First-principles data

1. MgZn4Se4Te (space group R3m): DFT-PBEsol atomic volume 24 Å^3/atom
2. Ti3SbO2 (space group P-3m1), at 3 GPa: SOGGA11 atomic volume 13 Å^3/atom
3. GeBi2S2Te2 (space group Pmm2), at 0.5 GPa: optB88-vdW atomic volume 31 Å^3/atom
4. MnGe4Te5 (space group No. 79): HISS (remark: not the ground state) atomic volume 27 Å^3/atom
5. MnFe2Al (space group No. 216): r²SCAN-L (remark: not the ground state) atomic volume 12 Å^3/atom
6. YAB (YAl3B4O12), P = 12 GPa: PET-OMat-S (machine-learned potential) atomic volume 9 Å^3/atom; vs expt.: YAl3B4O12 (R32) at ambient pressure: volume 9.03 Å³/atom (diffraction)
7. Ga2AlN2P (space group No. 156), P = 15 GPa: PET-OMat-S (machine-learned potential) atomic volume 13 Å^3/atom
8. MgHf4N5 (space group No. 87), uniaxial strain ∥ [001]: -0.75%: MACE-MPA-0 (machine-learned potential) atomic volume 11 Å^3/atom
9. CrTi2HfC2N2 (space group Cm), Cm order with 42% unlike pairs: DFT-r2SCAN atomic volume 10 Å^3/atom
10. V2PtNi3 (space group No. 123): DFT-PBEsol atomic volume 12 Å^3/atom
11. Ga2AlB2N5 (space group R3m), at 3 GPa: PET-OMat-S (machine-learned potential) atomic volume 9 Å^3/atom
12. Cu4STe3 (space group No. 99): r²SCAN+rVV10 atomic volume 21 Å^3/atom
13. Ti2W7 (space group No. 164), uniaxial strain ∥ [1-100]: +3.6%: MACE-MPA-0 (machine-learned potential) atomic volume 16 Å^3/atom
14. W3Mo2N5 (space group No. 8), biaxially strained by +1% in the (001) plane: DFT-PBEsol atomic volume 10 Å^3/atom
15. Zr2Si (space group No. 140), uniaxial strain ∥ [110]: +2.4%: DFT-r2SCAN atomic volume 20 Å^3/atom; vs expt.: unstrained Zr2Si (I4/mcm): volume 19.29 Å³/atom (diffraction)
16. CaAgAs (space group No. 109): DFT-PBEsol atomic volume 23 Å^3/atom; vs expt.: CaAgAs (P-62m): volume 21.32 Å³/atom (diffraction)